| Formula | Symmetry | Case | Functional | Remark | Result | experimental value |
|---|---|---|---|---|---|---|
| Zr₃TiSe₈ | R3̄m, #166 | nanosheet, number of layers: 1 | r2SCAN | doubtful: it includes the strain energy of another functional's geometry | E_f -1.48 eV atom⁻¹ | - |
| YB₆ (yttrium hexaboride) | Pm3̄m, #221 | (110) surface, thickness t = 14.4 Å | SCAN+rVV10 | doubtful: it includes the strain energy of another functional's geometry | specific surface energy 3.06 J/m2 | - |
| Zr5Pt3 | P63/mcm | Nb substituting for Zr (8-fold site), 1 in 20 | PET-MAD-S 1.6 (machine-learned potential) | - | substitution energy 0.15 eV | - |
| Sr3MnN3 | Cmcm | Pt substituting for Mn, 1 in 4 | AM05 | - | total spin moment per cell 1 μ_B; largest single-site spin moment (m_max) 1.193 μ_B | - |
| Ca2In8Ga | Cmmm | Sn substituting for In (site 3 of 3), 1 in 24 | HSE06 | - | D(E) averaged from about 0.4 eV below to about 0.4 eV above EF 0.392 states/eV per atom | - |
| Zr₂Si (dizirconium silicide) | P6̄2m, #189 | - | PBEsol | - | cell volume per atom 19.3 Å3/atom | Zr2Si (I4/mcm): volume = 19.39 Å³/atom (diffraction) |
| MgV2Ga4 | I4/mmm | Zr substituting for V, 1 in 8 | r2SCAN | doubtful | spin polarisation in the vicinity of the Fermi level -10.87 %; total spin moment per cell 0.687 μ_B; largest single-site spin moment (m_max) 2.129 μ_B | - |
| CaMg₆VO₈ | P4/mmm, #123 | Vac_Mg (q = 0) defect (site 3 of 3), vs. pure elements, 32 atoms/cell | r²SCAN-L | doubtful: it includes the strain energy of another functional's geometry | formation energy E_f 2.72 eV | - |
| CsGeSbBr₆(112̄0) slab | P312, #149 | thickness t = 10.8 Å | PBEsol | - | calculated E_gap 2.32 eV | - |
| CsSrBr₃ (cesium strontium bromide) | R3̄, #148 | (101̄1) surface, thickness t = 13.4 Å | sX-LDA | - | calculated smallest valence-to-conduction band gap at the same k-point 4.657 eV | - |
| Ti₅Si₃O | P6₃/mcm, #193 | V_O (q = 0) defect, vs. pure elements, 36 atoms/cell | PBEsol | - | formation energy E_f 4.83 eV | - |
| 6H-barium ruthenium trioxide | - | - | r2SCAN | - | E_f -2.05 eV atom⁻¹ | - |